DFT results

With MACE-MPA-0 (machine-learned potential), we obtain for LuRu2BP in Cmcm (remark: without LO-TO splitting) a top zone-centre optical mode of 852 cm^-1.
Calculations on YCoIn in C2/m with r2SCAN yield a DOS within ~0.2 eV of E_F of 0.860 states/eV per atom, a Hill shear modulus of 27.54 GPa, a VRH-averaged elastic modulus E of 74.20 GPa, a Poisson's ratio (Hill) of 0.347, a longitudinal wave velocity of the polycrystalline aggregate of 4.077 km/s and a S-wave velocity of the polycrystalline material of 1.972 km/s.
Calculations on HfNiSi4Zr2 in Pm with PBEsol yield a formation energy from the elements of -0.68 eV atom⁻¹.
Calculations on γ-selenium dioxide ((001)-plane biaxial strain: -3%) with r²SCAN+D3(BJ) yield an average volume per atom of 13.6 Å³ per atom. Experiment gives unstrained SeO2 (P42/mbc) a volume of 14.58 Å³/atom (139 K, diffraction).